Simulation summary

r²SCAN predicts that the (0001) surface of CoPd (R-3m) (8.4 Å film) has an electronic DOS in a window of about ±0.2 eV centered on the Fermi energy of 0.875 states/eV per atom, a DOS spin polarization near E_F of -56.92 % and a highest spin moment of any atom of 2.029 μB.

r²SCAN gives P6 Pt4 Sr1 (C2/c) a calculated density of 9.156 g/cm^3, a mean distance to the closest neighbouring atom of 2.322 Å, a unit-cell edge length a of 8.306 Å, a cell length b of 8.010 Å, a lattice parameter c of 11.49 Å and an interaxial angle β in the conventional cell of 90.69 degrees. In experiments on it, a = 8.252 Å (X-ray diffraction, on the paper's own axes).

r²SCAN predicts that BaRh2Sb (R-3m) has an electronic DOS in a window of about ±0.2 eV centered on the Fermi energy of 0.403 states/eV per atom and an average Fermi velocity of 4.308 10⁵ m/s.

HSE12 gives a (100) thin film of F3 K1 Mn1 (about 9 Å thick) (remark: not the ground state) a computed electronic band gap of 4.35 eV.

r2SCAN+SOC gives Nb1 Se4 Te2 Ti2 (C2/m) (remark: doubtful: it includes the strain energy of another functional's geometry) an enthalpy of mixing ΔH_mix from the C2/m end members NbTi2Te6 and NbTi2Se6 of 3.540 meV atom⁻¹.

r²SCAN predicts that Zr3FeAl3Si2 (P31m) has an electronic DOS in a window of about ±0.4 eV centered on the Fermi energy of 0.596 states/eV per atom.

r2SCAN+SOC gives a neutral Pd vacancy in Mg4Pt2PdAg (R-3m) (32-atom cell) an electronic DOS in a window of about ±0.4 eV centered on the Fermi energy of 0.320 states/eV per atom.

HSE06 predicts that Al1 Ga4 N3 P2(100) (C2) (7.7 Å film) (remark: doubtful: it includes the strain energy of another functional's geometry) has a surface formation energy of 1.76 J/m².